DFT results

[HSE06] GeSiN2O (space group Cm), +3% biaxial strain in the (001) plane: calculated band gap = 4.50 eV
[r2SCAN] Sr-åkermanite (Sr2MgSi2O7) (space group P-421m): calculated density = 3.676 g/cm^3, mean nearest-neighbor separation = 1.806 angstrom, unit-cell edge length a = 8.016 angstrom, cell length c = 5.169 angstrom, average Si-site bond length (4 nearest neighbors) = 1.633 angstrom; vs measured: a = 8.011, c = 5.164 Å (295 K, powder XRD)
[PBEsol] In₆AlP₃Sb₄ (space group R3m), external pressure of 1 GPa: unit-cell edge length a = 4.350 angstrom, cell length c = 74.81 angstrom, calculated density = 5.265 g/cm^3, mean nearest-neighbor separation = 2.612 angstrom, distance from phosphorus to the closest atom in its first coordination shell = 2.525 angstrom, maximum distance from P to its first-shell neighbors = 2.614 angstrom
[r2SCAN] L21 Co₂MnGe: net magnetic moment μ = 1.26 Bohr magnetons per atom; vs measured: saturation moment per atom 1.27 μB (low temperature compared to Tc, SQUID magnetometry)
[LDA] PtSSe, sheet, +2.4% biaxial strain in its plane (remark: doubtful): electron affinity χ = 4.89 eV
[PET-OMat-S (machine-learned potential)] MnPd4 (space group I4/mmm): lowest zone-centre optic mode frequency (negative when imaginary) = 82.66 cm⁻¹
[PBE] Sr₂RuNbO₆ (space group P4/mbm): DOS near EF (about ±0.4 eV) = 0.279 states/eV per atom, electron spin polarization in an energy window around EF = -40.77 %, largest local spin magnetic moment μ_spin = 0.668 Bohr magnetons
[PBEsol] NaPb (space group P4/mmm): mean atomic volume = 27.5 Å^3/atom; vs measured: NaPb (I41/acd): volume 31.04 Å³/atom (diffraction)
[PBEsol] WC (space group P6₃mc): formation enthalpy = 0.48 eV atom⁻¹; vs measured: WC (simple hexagonal metal sublattice, P-6m2): formation enthalpy -41 kJ/mol (298 K)
[optB88-vdW] rock-salt HfC (space group Fm-3m), +1% biaxial strain in the (110) plane: mean atomic volume = 12.8 Å^3/atom
[SCAN] rutile (TiO₂): elastic tensor component C33 = 502.2 GPa, elastic tensor component C44 = 116.4 GPa, Poisson's ratio from the Hill-averaged bulk and shear moduli = 0.301, longitudinal acoustic velocity (polycrystalline average) = 9.477 km/s, vt (polycrystal) = 5.060 km/s, θD from the mean sound velocity = 770.7 K; vs measured: C33 484 GPa (rutile, single crystal, 298 K, adiabatic), C44 124 GPa, Poisson's ratio 0.28 (rutile), longitudinal speed of sound 9.27 km/s (rutile, polycrystal), transverse speed of sound 5.14 km/s (Voigt-Reuss-Hill average of measured elastic constants), Debye temperature 778.1 K (rutile, 298 K, from elastic constants, Hill average of single-crystal elastic constants, resonance)
[PBEsol] BaTi₃O₆ (space group P4/mmm): unit-cell edge length a = 3.912 angstrom, cell length c = 7.621 angstrom, calculated density = 5.366 g/cm^3, mean nearest-neighbor separation = 2.061 angstrom
[SevenNet-l3i5 (machine-learned potential)] InGaNAs (space group R3m), uniaxially strained by -2% along [0001]: ΔE vs. the undeformed cell = 2.823 meV atom⁻¹, stress along the uniaxial loading direction (positive for tension) = -2.337 GPa
[HSE06@PBE] KBiHf2O6 (space group Amm2), +1.5% biaxial strain in the (001) plane: calculated band gap = 4.95 eV
[rev-vdW-DF2] GeSb₂Se₄ (space group I-4m2): mean atomic volume = 26.3 Å^3/atom
[PBEsol] NbN (space group P63mc): unit-cell edge length a = 3.156 angstrom, cell length c = 5.973 angstrom, calculated density = 6.892 g/cm^3, mean nearest-neighbor separation = 1.971 angstrom; vs measured: NbN (hexagonal): density 8.43 g/cm³
[vdW-DF-C09] SnGa₄Se₇ (space group Pc), uniaxially strained by +0.5% along [001]: calculated minimum direct band gap = 1.763 eV; vs measured: unstrained SnGa4Se7 (monoclinic, Pc): band gap 2.55 eV (single crystal)
[PBE+D3(BJ)] WSSe (space group P-6m2), -2.4% (0001) biaxial strain: mean atomic volume = 17.8 Å^3/atom
[PET-OMAD-S (machine-learned potential)] Ta₄WNbC₆ (space group P3m1): G_Hill = 147.9 GPa, modulus of elasticity (Hill average) = 382.5 GPa, elastic tensor component C11 = 497.1 GPa, elastic tensor component C12 = 190.6 GPa, elastic tensor component C13 = 239.7 GPa, elastic tensor component C33 = 443.5 GPa
[PBEsol] GaIn₂BN₄ (space group Pm): average In-site bond length (4 nearest neighbors) = 2.128 angstrom
[r2SCAN] SnSSe, sheet (remark: doubtful): ionization potential (IP) = 6.71 eV
[LDA] SnMgO2 (space group Cm): me* = 0.41 m₀
[r2SCAN] NbTi₂TaC₄ (space group Pmmm), external pressure of 16 GPa: DOS near EF (about ±0.2 eV) = 0.355 states/eV per atom
[optB88-vdW] TiReSi (space group P-62m), uniaxially strained by +3% along [0001]: calculated band gap = 0.00 eV
[PET-OMat-S+D3(BJ) (machine-learned potential)] In₈Te₃Se₃S₂ (space group P3m1), uniaxially strained by +1.2% along [1-100]: ΔE vs. the undeformed cell = 0.655 meV atom⁻¹, stress along the uniaxial loading direction (positive for tension) = 0.569 GPa
[AM05] W₃MoO₁₂ (space group P4/mmm), shear strain of +2.25% between the [100] and [001] directions (remark: doubtful: the gap is so narrow that the bands may be crossed or inverted): calculated minimum direct band gap = 0.123 eV
[LDA] Na₂Al₂SiSn (space group P4mm) (remark: doubtful): DOS near EF (about ±0.2 eV) = 0.183 states/eV per atom
[PBE] MgZnSSe (space group Pmm2), +2% uniaxial strain along [001]: maximum distance from Mg to its first-shell neighbors = 2.571 angstrom, average transverse strain = -0.747 %
[PBE+U] LiFeHf₂O₆ (space group R3): net magnetic moment μ = 0.50 Bohr magnetons per atom
[PBE] Cr₂WMoN₄ (space group Pmm2): DOS near EF (about ±0.2 eV) = 0.551 states/eV per atom, electron spin polarization in an energy window around EF = 31.86 %, largest local spin magnetic moment μ_spin = 1.477 Bohr magnetons
[AM05] TiNiGe₂ (space group Pmn2₁): DOS near EF (about ±0.2 eV) = 0.387 states/eV per atom
[rev-vdW-DF2] SnCrMoSe₆ (space group P3m1): calculated density = 6.224 g/cm^3, mean nearest-neighbor separation = 2.591 angstrom, unit-cell edge length a = 3.590 angstrom, cell length c = 17.70 angstrom, average Cr-site bond length (6 nearest neighbors) = 2.502 angstrom